Simulation summary

InGaP2 in R3m, Zn substituting for In (site 1 of 2), 1 in 8
functional: LDA
computed widest gap near the Fermi level: 0.625 eV
computed gap between filled and empty levels: 0.000 eV
expt.: undoped InGaP2 (phase not stated): band gap 1.8 eV

ScGaAl2O6 in R3, neutral Al-on-Ga antisite (Al_Ga), calculated in a cell of 40 atoms
functional: GGA-PBEsol
computed widest gap near the Fermi level: 4.528 eV
computed gap between filled and empty levels: 4.528 eV

ordered In0.8Al0.2P in R3m, Zn substitutional on In (Zn_In) (site 2 of 4), 8.33% Zn-doped
functional: PBE+D3(BJ)
computed widest gap near the Fermi level: 1.065 eV
computed gap between filled and empty levels: 0.000 eV
expt.: In0.8Al0.2P (P63mc): band gap 1.8 eV (nanostructure, 300 K, broad cathodoluminescence peak assigned to the shell)

PbGeO3 in R-3c, neutral Ge vacancy (V_Ge), calculated in a cell of 40 atoms
functional: GGA-PBEsol
computed widest gap near the Fermi level: 1.580 eV
computed gap between filled and empty levels: 0.000 eV
expt.: PbGeO3 (phase not stated): optical gap 3.94 eV (powder, nanostructure, flower-like microstructures of nanorods 100-300 nm wide, optical absorption edge)

wurtzite ZnSe in P63mc, Cu substitutional on Zn (Cu_Zn), biaxial ε∥ = +2% on (0001), 5.56% Cu
functional: HSE
computed widest gap near the Fermi level: 1.743 eV
computed gap between filled and empty levels: 0.370 eV
net spin moment of the cell: 1 μB
largest spin moment on one atom: 0.310 μB
expt.: undoped ZnSe (wurtzite, P63mc): band gap 2.8 eV

LaCuOS in P4/nmm, Se substitutional on S (Se_S), 1 of 8 replaced
functional: PBE+U
computed widest gap near the Fermi level: 1.963 eV
computed gap between filled and empty levels: 1.963 eV
expt.: undoped LaCuOS (ZrCuSiAs type, P4/nmm): band gap 3.1 eV (direct)

GaAl4AsSb4 in P1, Zn substituting for Al (site 1 of 4), 1 in 12
functional: RPBE
remark: doubtful
computed widest gap near the Fermi level: 1.047 eV

HfSiC2 in R3m
functional: GGA-PBE
remark: doubtful: the k-points may have missed a band edge, or a crossing of bands
computed widest gap near the Fermi level: 1.325 eV
computed gap between filled and empty levels: 1.325 eV

ordered WSe0.5Te1.5 in P3m1, As substitutional on Te (As_Te) (site 1 of 3), 8.33% As-doped
functional: r2SCANh
computed widest gap near the Fermi level: 0.556 eV
computed gap between filled and empty levels: 0.000 eV

ordered Cs0.5Rb0.5Ag2I3 in Amm2
functional: r²SCAN
computed widest gap near the Fermi level: 2.774 eV
computed gap between filled and empty levels: 2.774 eV

InGa3TeSe3 in P3m1
functional: HSE
computed widest gap near the Fermi level: 0.530 eV
computed gap between filled and empty levels: 0.530 eV

CdCr2Se4 in I41/amd, Ti substitutional on Cr (Ti_Cr), 1 of 8 replaced
functional: r²SCAN
computed widest gap near the Fermi level: 0.357 eV
computed gap between filled and empty levels: 0.041 eV
expt.: undoped CdCr2Se4 (spinel, Fd-3m): band gap 1.3 eV (298 K, approximate)